Computed values

| formula | space group | method | remark | magnetic moment per atom [μB per atom] | experimental value |
|---|---|---|---|---|---|
| cubic ScNi2 | Fd-3m | HSE06+D3 | - | 0.0 | - |
| α-LiFePO4 | - | rev-vdW-DF2 | in its own antiferromagnetic order | 0.0 | saturation moment per atom = 0.6286 μB (orthorhombic olivine, single crystal, in a saturating field, 5 K, pulsed-field magnetization) |
| monoclinic Tl2CeP2S7 | P21/c | OFR2 | in its own antiferromagnetic order | 0.0 | - |
| CsCl-type RuAl | - | rev-vdW-DF2 | - | 0.0 | - |
| monoclinic GdCd4O(BO3)3 | Cm | vdW-DF2 | - | 0.4 | - |
| MgCu2-type CeAl2 | - | PBE+D3 | - | 0.3 | - |
| hexagonal Sc3In | P63/mmc | DFT (PBE) | - | 0.4 | saturation moment per atom = 0.03 μB |
| CaFeSi2O6 hedenbergite | - | vdW-DF-cx | in its own antiferromagnetic order | 0.0 | - |
| trigonal Mn2ZnAs2 | P-3m1 | rev-vdW-DF2 | in its own antiferromagnetic order | 0.0 | - |
| MnAl2O4 spinel | - | r2SCAN+U | in its own antiferromagnetic order | 0.0 | - |
| orthorhombic Ba3Gd2P4S16 | Pbcn | PBE+D3 | in its own antiferromagnetic order | 0.0 | - |
| PbFe12O19 | P63/mmc | DFT (PBE) | - | 0.6 | saturation moment per atom = 0.613 μB (M-type hexagonal ferrite, per formula unit, at 0 K) |
| Ni2ZrAl | Fm-3m | optB88-vdW | - | 0.0 | - |
| C15 NbCr2 | - | LAK | in its own antiferromagnetic order | 0.0 | - |
| L12 LuPt3 | - | AM05 | - | 0.0 | - |
| orthorhombic YGa | Cmcm | LAK | - | 0.1 | - |